cubic NiSc (No. 221)
functional: optB86b-vdW
unit cell dimension a: 3.138 angstrom
lab value: a = 3.171 Å (CsCl type)

tetragonal WSi2 (I4/mmm)
functional: HSE
unit cell dimension a: 3.201 angstrom
c: 7.794 angstrom
lab value: a = 3.21, c = 7.829 Å (tetragonal)

orthorhombic PdGd (No. 63)
functional: HSE06+D3
unit cell dimension a: 3.666 angstrom
lattice parameter b: 10.350 angstrom
c: 4.562 angstrom
lab value: a = 3.736, b = 10.55, c = 4.548 Å (diffraction, on the paper's own axes)

Heusler GaHfPd2
functional: r2SCAN-L
unit cell dimension a: 6.409 angstrom